Computed values

When tetragonal Nb4N3 (+6.75% shear deformation between [001] and [100]) is calculated with DFT-r2SCAN, the density of states within about 0.2 eV of the Fermi level is 0.350 states/eV per atom, the energy relative to the unstrained cell is 18.06 meV/atom and the shear stress is 7.126 GPa. When La2Cu2AlInGa4 (Pmm2) (+1.5% biaxial strain in the (100) plane) is calculated with DFT-r2SCAN, the lattice constant a is 4.261 Å, the lattice constant b is 4.380 Å, the lattice constant c is 10.89 Å, the density is 6.749 g/cm³, the mean distance to the nearest neighbour is 2.624 Å and the shortest distance from Ga to its first shell of neighbours is 2.428 Å. When TlCuS2 (P-4m2) is calculated with RPA@r2SCAN, the formation energy is -0.34 eV/atom. Measurements on TlCuS2 (I-42d) find a formation enthalpy of -98.61 kJ/mol, or -0.2555 eV/atom (298 K, EMF with liquid electrolyte). When TiCo2Si2 (I4/mmm) is calculated with DFT-PBEsol, the volume is 12.5 Å³/atom. When C3H6S (P21/c) (P = 3 GPa) is calculated with HISS, the theoretical smallest direct gap is 3.233 eV. We ran DFT-PBEsol on Pt2Ta (Fd-3m) and found that its bulk modulus is 283 GPa. When ZnS (zinc monosulfide) (P63mc) (+2.25% uniaxial strain parallel to [1-100]) is calculated with PET-MAD-S 1.6 (machine-learned potential), the energy relative to the unstrained cell is 2.832 meV/atom and the uniaxial stress, positive in tension is 2.110 GPa. We ran DFT-r2SCAN on HCdOF (Pmn21) and found that its formation energy is -1.69 eV/atom. When Heusler Co2MnSi ((001) in-plane biaxial strain of -1.6%) is calculated with DFT-PBEsol, the magnetic moment is 1.25 μB/atom. Experiment gives unstrained Co2MnSi (Fm-3m) a saturation moment per atom of 1.24 μB (bulk). When Al7Ni2Nb2Ta (Cm) (+3% uniaxial strain parallel to [010]) is calculated with HSEsol, the density of states within about 0.4 eV of the Fermi level is 0.388 states/eV per atom. We ran DFT-HSE06 on Y2Li2SiS6 (Cc) (remark: doubtful) and found that its hole mass (harmonic mean over directions) is 1.268 m_e. We ran DFT-PBEsol on ordered Ba0.5Ca0.5Zn (R3m) and found that its density of states within about 0.2 eV of the Fermi level is 0.873 states/eV per atom, its mean Fermi velocity is 3.097 10⁵ m/s, its shear modulus (Hill average) is 9.35 GPa, its Young's modulus (Hill average) is 24.32 GPa, its elastic constant C11 is 45.60 GPa and its elastic constant C12 is 15.54 GPa. When Ca3V2O8 (tricalcium divanadate) (C2) (using the Sr3V2O8 cell parameters) is calculated with HSE06+BSE, the binding energy of the lowest direct exciton is 1.867 eV, the energy of the lowest bright exciton is 3.724 eV and the refractive index at 589 nm with excitons is 2.012. Experimentally, unstrained Ca3V2O8 (R3c) has a refractive index of 1.89 (single crystal, about 2% Nd). When Co5Fe2 (R-3m) is calculated with r2SCAN+rVV10, the magnetic moment is 2.09 μB/atom. We ran HSE06+D3(BJ) on NbWS4 (P-6m2) and found that its density of states within about 0.2 eV of the Fermi level is 0.326 states/eV per atom. When InGa6As5Bi2 (Imm2) ((001) in-plane biaxial strain of +2.25%) is calculated with DFT-r2SCAN, the volume is 26.6 Å³/atom. We ran PET-MAD-S 1.6 (machine-learned potential) on stannite CdCu2SiTe4 (I-42m) and found that its formation energy is -0.24 eV/atom. We ran DD-RSH-CAM on TiCs2ClBr5 (I4mm) and found that its theoretical smallest direct gap is 4.224 eV. We ran mTASK on BiBaSbO6 (P312) (using the BaBiAsO6 cell parameters) and found that its electron effective mass is 0.79 m_e. We ran DFT-HSE06 on SnMgBr6 (R-3) (remark: doubtful: two programs disagree under PBEsol) and found that its Poisson's ratio (Hill average) is 0.224. We ran DFT-PBEsol on Pb2FeSeTe2 (C2/m) and found that its magnetic moment is 0.00 μB/atom. We ran BEEF-vdW on Co5Mo (Cmmm) and found that its formation energy is 0.08 eV/atom. When InSbS2 (P4/mmm) is calculated with MACE-MPA-0 (machine-learned potential), the elastic constant C44 is 4.10 GPa, the Poisson's ratio (Hill average) is 0.402, the longitudinal speed of sound in a polycrystal is 3.706 km/s, the transverse speed of sound in a polycrystal is 1.503 km/s and the elastic Debye temperature is 176.5 K. We ran GFN1-xTB (tight binding) on ordered GaP0.875Sb0.125 (I-42m) ((001) in-plane biaxial strain of -1.6%) and found that its energy relative to the unstrained cell is 3.909 meV/atom and its mean in-plane stress, positive in tension is -1.719 GPa.